DFT results

| crystal | space group | system | method | V/N [Å³ per atom] | experimental value |
|---|---|---|---|---|---|
| BaCu2SnS4 | I222 | - | DFT-r2SCAN | 24.5 | - |
| Be15O16V | No. 1 | - | DFT-r2SCAN | 7.2 | - |
| GeS6Sb3 | No. 36 | - | r2SCAN+rVV10 | 23.7 | - |
| ordered CdGeAs1.5P0.5 | No. 5 | - | DFT-HSE06 | 24.6 | - |
| Ba2GaNi2 | No. 166 | - | r2SCAN+rVV10 | 28.2 | - |
| CaAl2O4 | P6322 | - | r2SCAN+rVV10 | 13.2 | CaAl2O4 (P21/c): volume = 12.73 Å³/atom (diffraction) |
| CuGe3Y2 | No. 69 | - | DFT-PBEsol | 19.3 | - |
| Dy3Ge4Pt7 | No. 12 | - | DFT-r2SCAN | 17.7 | - |
| As2GaNi7 | No. 139 | - | DFT-r2SCAN | 12.3 | - |
| ordered HgTe0.5S0.5 | No. 8 | - | r2SCAN+rVV10 | 29.9 | - |
| Cu4TeS3 | Pmn21 | - | DFT-r2SCAN | 18.9 | - |
| ZnMnSi2O6 | C2/c | - | r2SCAN+rVV10 | 11.3 | - |
| BaGeO4Pb | No. 19 | - | DFT-HSE06 | 17.6 | - |
| Cu6In6Y | No. 71 | - | DFT-r2SCAN | 17.4 | - |
| Sr3Mn2O7 | I4/mmm | - | DFT-r2SCAN | 12.0 | - |
| LiO4SiY | No. 14 | - | DFT-r2SCAN | 11.9 | - |
| CoNiSb6 | No. 12 | - | r2SCAN+rVV10 | 23.4 | - |
| Mg26NiSe27 | No. 225 | - | B3LYP | 21.0 | - |
| CaLa2Te4 | No. 122 | - | r2SCAN+rVV10 | 32.1 | - |
| GaMg2N4Sb | No. 7 | - | DFT-r2SCAN | 12.9 | - |
| HfNi2Si | No. 194 | - | DFT-PBEsol | 13.3 | - |
| stannite CuZn2InS4 | I-42m | - | DFT-r2SCAN | 20.4 | - |
| ruthenium diselenide | No. 205 | - | DFT-r2SCAN | 17.7 | volume = 17.41 Å³/atom (diffraction) |
| CaN3Ti2 | No. 164 | - | DFT-r2SCAN | 10.8 | - |
| Cu3Te3Tl | No. 148 | - | DFT-r2SCAN | 26.5 | - |
| Pm2InTe | Fm-3m | - | DFT-r2SCAN | 29.1 | - |
| caesium lead bromide | No. 62 | - | HSE06+D3 | 36.2 | volume = 39.83 Å³/atom (diffraction) |
| Bi24NbS48Sb7 | No. 1 | spin polarisation off | r2SCAN+rVV10 | 25.5 | - |
| Hg3Se2Te | No. 9 | - | DFT-r2SCAN | 31.4 | - |
| Bi7Se10 | No. 146 | spin polarisation off | r2SCAN+rVV10 | 29.6 | - |
| Mg7OsBe8Si16P32 | P1 | - | DFT-r2SCAN | 18.6 | - |
| Al24SbTi7 | No. 123 | - | DFT-r2SCAN | 16.1 | - |